Computed values

| Compound | Space group | System | Theory | Remark | Result | lab value |
|---|---|---|---|---|---|---|
| FeLaGe3 | I4mm, no. 107 | - | r²SCAN | - | lattice constant a 4.340 Å; lattice constant c 9.964 Å; density 7.302 g/cm³; mean distance to the nearest neighbour 2.468 Å; shortest distance from La to its first shell of neighbours 3.125 Å; longest distance from La to its first shell of neighbours 3.492 Å | a = 4.368, c = 9.985 Å (powder X-ray diffraction) |
| Cd2Cu2Ba2S5 | C2/m, no. 12 | - | r²SCAN | - | shortest distance from Cu to its first shell of neighbours 2.282 Å; longest distance from Cu to its first shell of neighbours 2.298 Å | - |
| Ga2Sr3As4 | C2/c, no. 15 | - | PET-MAD-S 1.6 (machine-learned potential) | - | energy of formation -1.06 eV per atom | - |
| Co2NbMg | P4/mmm, no. 123 | lattice fixed to that of MgNbPt2 | PET-OMat-S (machine-learned potential) | without LO-TO splitting | top optical phonon 181 cm⁻¹ | - |
| Sn2Si2Ge3C | Cmm2, no. 35 | - | OFR2 | - | density of states within about 0.4 eV of the Fermi level 0.153 states/eV per atom; energy of mixing from Sn2Si5C and Sn2Ge5C in the Cmm2 structure -27.75 meV/atom | - |
| NiFe5 | P4/mmm, no. 123 | - | HISS | not the ground state | net moment 2.60 μB per atom | - |
| wakefieldite (VYO4) | - | under an applied pressure of 1.5 GPa | GGA-PBEsol | - | lowest optical phonon at the zone centre (negative if imaginary) 76.27 cm⁻¹; mean lattice thermal conductivity at 300 K 8.675 W/(m K); lattice thermal conductivity across the c axis at 300 K 7.732 W/(m K); lattice thermal conductivity along the c axis at 300 K 10.56 W/(m K); mean lattice thermal conductivity at 300 K with a single isotope of each element 8.682 W/(m K) | VYO4 (I41/amd): thermal conductivity = 9.5 W/(m K) (single crystal, along c, undoped, approximate literature average); VYO4 (I41/amd) at ambient pressure: thermal conductivity = 8.9 W/(m K) (in the basal plane, 295 K, quasi-one-dimensional flash method) |
| GeSi3 | Fmm2 | - | PET-OMAD-S (machine-learned potential) | - | volume 21.8 Å³ per atom | - |
| GaLu2 | I4/mmm, no. 139 | lattice fixed to that of Y2Ga | GGA-PBEsol | - | resistivity times mean free path, ρλ (in the basal plane) 14.80 10⁻¹⁶ Ω m²; resistivity times mean free path, ρλ (along c) 32.25 10⁻¹⁶ Ω m² | - |
| LaBa2SbO6 | Fm-3m, no. 225 | lattice fixed to that of Ba2HoSbO6 | r²SCAN | without LO-TO splitting | top optical phonon 851 cm⁻¹ | - |
| ordered CuS0.5Te0.5 | P-4m2, no. 115 | - | r²SCAN-L | - | density of states within about 0.2 eV of the Fermi level 0.654 states/eV per atom; mean Fermi velocity 4.482 10⁵ m/s | - |
| Rh3Zr | R-3m, no. 166 | - | mBEEF | - | density of states within about 0.4 eV of the Fermi level 0.768 states/eV per atom | - |
| Mo3TaHf2 | P4mm, no. 99 | - | TM | - | volume 17.6 Å³ per atom | - |
| NiRuMo2 | Cmmm, no. 65 | - | LDA | - | volume 13.4 Å³ per atom | - |
| ordered OsSi0.75Ge0.25 | R3, no. 146 | lattice fixed to that of V4Si3Ge | PET-OMAD-S (machine-learned potential) | without LO-TO splitting | top optical phonon 468 cm⁻¹ | - |
| ZrTaSn2S4Se4 | C2/m | - | r²SCAN | doubtful: it includes the strain energy of another functional's geometry | energy of mixing from ZrSnS2Se2 and TaSnS2Se2 in the P-3m1 structure 1.610 meV/atom | - |